C3H6BiN9O (P21/c): theory against experiment

Volume: experiment: 11.71 Å³/atom (173 K, diffraction) | calculated: r²SCAN+rVV10 11.17 Å³/atom